Calculated properties

- orthorhombic LuMnSi (space group Pnma): DFT-r2SCAN largest atom-resolved magnetic moment 3.49 μB, magnetic polarization J 0.00 T, modulus of the electron spin polarization P(E_F) 0.00 %, ferromagnetic stabilization energy relative to the lowest competing magnetic order -123 meV per magnetic atom [measured: ordered moment 2.18 μB (for Mn, 2 K, neutron diffraction)]
- orthorhombic SrH₂, (111) face: DFT-r2SCAN surface energy 0.57 J m-2
- V5Si3N (space group P63/mcm): DFT-r2SCAN net magnetization 0.00 Bohr magnetons per atom
- K2Ag3Pb2O6 (space group P-31m): DFT-r2SCAN ρ_calc 6.89 g cm⁻³, energy relative to competing phases 43 meV atom⁻¹, cohesive energy (E_coh) 3.43 eV per atom, density of states at the Fermi level 0.12 per eV per atom